{"compound": "NaMgBN2", "space_group": "I-4m2, no. 119", "method": "r²SCAN", "volume per atom [Å3/atom]": 15}
{"compound": "HfTi4Mn", "space_group": "C2/m, no. 12", "system": "-1.2% biaxial strain in the (001) plane", "method": "r²SCAN", "volume per atom [Å3/atom]": 16}
{"compound": "Sr2Ir2AlSi", "space_group": "P4mm, no. 99", "system": "-4.5% biaxial strain in the (001) plane", "method": "r²SCAN", "volume per atom [Å3/atom]": 24}
{"compound": "Ni5Al3", "space_group": "Cmmm, no. 65", "system": "+2% biaxial strain in the (100) plane", "method": "PBEsol", "volume per atom [Å3/atom]": 11}
{"compound": "LiBeAs", "space_group": "P63mc, no. 186", "method": "r²SCAN", "volume per atom [Å3/atom]": 13, "lab value": "LiBeAs (P4/nmm): volume 14.57 Å³/atom (diffraction)"}
{"compound": "ScAuPtZn", "space_group": "F-43m", "method": "PET-OMat-S (machine-learned potential)", "volume per atom [Å3/atom]": 17}
{"compound": "ScPtPdIn", "space_group": "Imm2, no. 44", "method": "PBEsol", "volume per atom [Å3/atom]": 17}
{"compound": "SnHg2ZnS4", "space_group": "I-42m", "method": "r²SCAN", "volume per atom [Å3/atom]": 26}
{"compound": "Mg4ZnCdS6", "space_group": "C2/m, no. 12", "method": "MACE-MPA-0 (machine-learned potential)", "volume per atom [Å3/atom]": 18}
{"compound": "Cu5Ga", "space_group": "Cmmm, no. 65", "method": "PET-OMat-S (machine-learned potential)", "volume per atom [Å3/atom]": 12}
{"compound": "ZnScGaSeS2Te", "space_group": "P1", "method": "MACE-MPA-0+D3(BJ) (machine-learned potential)", "volume per atom [Å3/atom]": 25}
{"compound": "B2Cl3I3", "space_group": "Pm", "system": "at 3 GPa", "method": "LDA", "volume per atom [Å3/atom]": 25}